TaNb3AsN3 (Pmm2); PET-OMat-S (machine-learned potential) (remark: without LO-TO splitting); highest Γ-point phonon frequency 548 cm⁻¹
SrCa₂LaIr (#123); hybrid DFT (HSE06); average DOS within approximately ±0.2 eV of the Fermi level 0.624 states/eV per atom
GaAl₂N₃ (#139), -1.6% isotropic strain within the (001) plane; GLLB-SC; calculated E_gap 4.46 eV; vs experiment: GaAl2N3 (alloy, P63mc): band gap 4.87 eV (film, optical transmittance and reflectance)
AgCNS (#58), +1.5% biaxial strain in (001), no Poisson relaxation; hybrid DFT (HSE06) (remark: without LO-TO splitting); highest Γ-point phonon frequency 2257 cm⁻¹; vs experiment: unstrained AgCNS (C2/c): highest zone-centre phonon 2150 cm⁻¹ (powder, Raman)
cubic perovskite SrSiO₃, [110] axis strained uniaxially by +1.5%; rigid-ion Morse (force field); E_strain 1.553 meV atom⁻¹; applied uniaxial stress (σ > 0 for tension) 3.134 GPa
TiAs2O6Cl2 (P-3); SCAN+rVV10; V/N 19.3 Å3/atom
NiAg₅ (#65), -0.75% isotropic strain within the (001) plane; DFT-PBEsol; lowest zone-center optical phonon frequency (negative if imaginary) 103.1 cm⁻¹
Pt4SiGe3 (Pmm2), on the lattice of Sn4SiGe3; DFT-PBEsol; average DOS within approximately ±0.2 eV of the Fermi level 0.924 states/eV per atom
HfNbMo (#74); vdW-DF-C09 (remark: doubtful: it includes the strain energy of another functional's geometry); enthalpy of formation -0.07 eV atom⁻¹
ZrZnGa (#12); DFT-PBEsol (remark: without LO-TO splitting); highest Γ-point phonon frequency 258 cm⁻¹
wurtzite SiC, uniaxial ε_[0001] = -4.5%, ε_⊥ = 0; DFT-PBEsol; calculated minimum direct band gap 3.570 eV; vs experiment: unstrained SiC (3C, F-43m): smallest direct gap 5.8 eV (X5v-X1c critical point transition, assigned with band calculation, reflectivity)
ZrTiPd (P4/nmm); DFT (r2SCAN); ρ_0λ along c 15.60 10⁻¹⁶ Ω m²
Li₂SiO₃ (#9); DFT (r2SCAN); enthalpy of formation -2.70 eV atom⁻¹; vs experiment: Li2SiO3 (Cmc21): formation enthalpy -1648.1 kJ/mol, or -2.8469 eV/atom (298 K)
Mg₂ScPt₃ (#123); vdW-DF-cx; V/N 16.2 Å3/atom
Al4Si4TeS3 (Pm); rVV10; enthalpy of formation -0.57 eV atom⁻¹
β-SeO₂; HSE06+D3(BJ); V/N 14.1 Å3/atom; vs experiment: SeO2 (P42/mbc): volume 14.58 Å³/atom (139 K, diffraction)